DFT results

Task: estimate the rVV10 result for MnVCl₄I₂ (C2/m, no. 12).
Answer: density of states within about 0.2 eV of the Fermi level 0.611 states/eV per atom, spin polarisation near the Fermi level 63.37 % and largest spin moment on one atom 3.568 μB

Q: What does EAM (force field) give for Ti₂CoCu (P4/mmm, no. 123)?
A: The elastic constant C44 is 87.70 GPa, the Poisson's ratio (Hill average) is 0.377, the longitudinal speed of sound in a polycrystal is 5.112 km/s, the transverse speed of sound in a polycrystal is 2.269 km/s and the elastic Debye temperature is 313.0 K.

Q: What does MACE-MPA-0 (machine-learned potential) give for Y₄SnSbS₂ (P2/m, no. 10)?
A: The volume is 25.5 Å³ per atom.

Q: What does TPSS give for Mn3GeSn2 (P6/mmm) (spins ferromagnetic)?
A: The energy of formation is -0.06 eV per atom.

Task: estimate the PBEsol result for FeCo2Ge4 (C2/m) (+2.4% biaxial strain in the (001) plane, other dimensions held).
Answer: density of states within about 0.2 eV of the Fermi level 0.549 states/eV per atom, spin polarisation near the Fermi level -22.63 %, largest spin moment on one atom 0.384 μB, energy relative to the unstrained cell 14.30 meV/atom and mean in-plane stress, positive in tension 6.425 GPa

Task: estimate the MACE-MPA-0 (machine-learned potential) result for Sr2CoOsO6 (I4/m).
Answer: volume 12.8 Å³ per atom

Task: estimate the rMS-RPBEl result for YbRuIn₂ (Cmcm, no. 63).
Answer: density of states within about 0.2 eV of the Fermi level 0.372 states/eV per atom

Task: estimate the r2SCAN+rVV10 result for Fe₄PtNi (P6/mmm, no. 191) (+2% biaxial strain in the (0001) plane) (remark: doubtful).
Answer: volume 12.7 Å³ per atom

Q: What does LDA give for LiRhSi₂ (P4/nmm, no. 129) (remark: doubtful: it includes the strain energy of another functional's geometry)?
A: The energy of formation is -0.46 eV per atom.

Task: estimate the r2SCAN result for Ag₅BiO₅ (C2/m, no. 12).
Answer: volume 14.6 Å³ per atom

Task: estimate the vdW-DF2 result for ZrSe2 (R-3m).
Answer: bulk modulus 27 GPa

Task: estimate the HSE06 result for Sr3MoO6 (P21/c).
Answer: theoretical smallest direct gap 3.884 eV

Q: What does HSE06+D3 give for In₄Ga₂Se₅S (P3m1, no. 156) (at 2 GPa)?
A: The theoretical smallest direct gap is 1.279 eV and the hole mass (harmonic mean over directions) is 0.259 m_e.

Q: What does LDA give for AgSn (Cmcm, no. 63)?
A: The volume is 20.9 Å³ per atom.

Task: estimate the HSE06 result for Au₄Ag₂Cd₃ (C2/m, no. 12) (-0.8% biaxial strain in the (010) plane).
Answer: theoretical band gap 0.00 eV

Q: What does HSE06 give for Pd₇AuAl₈ (Cm, no. 8)?
A: The theoretical band gap is 0.00 eV.

Task: estimate the HSE06 result for HfWTi2Si4 (Pmm2) (at 9 GPa).
Answer: theoretical band gap 0.00 eV

Task: estimate the PET-OMAD-S+D3(BJ) (machine-learned potential) result for Sr₃Ca₃As₄Sb₂ (P6̄2m, no. 189).
Answer: elastic constant C44 32.16 GPa, Poisson's ratio (Hill average) 0.282, longitudinal speed of sound in a polycrystal 4.101 km/s, transverse speed of sound in a polycrystal 2.260 km/s and elastic Debye temperature 245.9 K

Task: estimate the HSE06 result for ordered CaPb₂Se₁.₅S₁.₅ (P2/m, no. 10).
Answer: theoretical smallest direct gap 1.532 eV and hole mass (harmonic mean over directions) 0.243 m_e

Q: What does r2SCAN give for BaTiAs₂O₈ (P3̄, no. 147) (+4.5% biaxial strain in the (0001) plane)?
A: The energy relative to the unstrained cell is 10.86 meV/atom and the mean in-plane stress, positive in tension is 2.785 GPa.

Q: What does PBEsol give for Sc₃Ag₃VTe₈ (R3̄m, no. 166) (at 6 GPa)?
A: The change in volume is -8.754 %.

Q: What does vdW-DF3-opt1 give for SnPtS₃Te (P3m1, no. 156) (+1.6% uniaxial strain along [11-20])?
A: The density of states within about 0.2 eV of the Fermi level is 0.254 states/eV per atom.

When Cd0.5Zn0.5S0.5Se0.5 (wurtzite, P63mc) is measured, the band gap is 2.45 eV (film, 300 K, optical transmission).
Task: estimate the PBE0 result for ordered Cd₀.₅Zn₀.₅S₀.₅Se₀.₅ (R3m, no. 160).
Answer: theoretical smallest direct gap 2.451 eV

Task: estimate the r2SCAN result for Al₂BN₂P (P3m1, no. 156).
Answer: lattice constant a 3.160 Å, lattice constant c 15.59 Å, density 3.048 g/cm³ and mean distance to the nearest neighbour 1.838 Å

Task: estimate the r2SCAN result for KNaZn₃O₄ (Cm, no. 8) (+2.25% biaxial strain in the (001) plane).
Answer: volume 13.6 Å³ per atom

Task: estimate the vdW-DF3-opt1 result for Zn2InSb2 (I4/mmm).
Answer: volume 24.2 Å³ per atom

Task: estimate the revTPSS result for ordered Mg₀.₂₅Cd₀.₇₅Te (P2₁/m, no. 11).
Answer: density of states within about 0.4 eV of the Fermi level 0.230 states/eV per atom

Q: What does r2SCAN give for Hf2CrMn3 (R-3m) (+2.4% biaxial strain in the (10-10) plane, other dimensions held) (remark: doubtful)?
A: The density of states within about 0.2 eV of the Fermi level is 0.538 states/eV per atom, the spin polarisation near the Fermi level is 29.01 % and the largest spin moment on one atom is 2.549 μB.

Task: estimate the r2SCAN result for B₇N₅P₂ (R3m, no. 160).
Answer: density of states within about 0.4 eV of the Fermi level 0.048 states/eV per atom

Task: estimate the r2SCAN+D3(BJ) result for W2VS5Te (P3m1).
Answer: volume 18.9 Å³ per atom

Task: estimate the optPBE-vdW result for TaMo₈ (I4/mmm, no. 139) (+1% biaxial strain in the (100) plane).
Answer: volume 16.4 Å³ per atom

Q: What does r2SCAN+SOC give for ErZrBi (P4/nmm, no. 129) (at 1.5 GPa)?
A: The net moment is 0.92 μB per atom.